Computed values

| Crystal | Space group | Case | Functional | Theoretical band-gap energy [eV] | experiment |
|---|---|---|---|---|---|
| Hf3S5Se | R3, rhombohedral | - | PBE+D3(BJ) | 0.76 | Hf3S5Se (alloy, P-3m1): band gap 1.73 eV (300 K, optical absorption edge) |
| BaPbHfSnO6 | I-4 | - | HSE06@PBE | 4.67 | - |
| fcc La | Fm-3m | (001) surface, 15.3 Å film | DFT-PBE | 0.00 | bulk La (fcc, Fm-3m): band gap 0 eV (a metal, no gap) |
| InAlGa2O6 | R3 | - | DFT (r2SCAN) | 3.35 | - |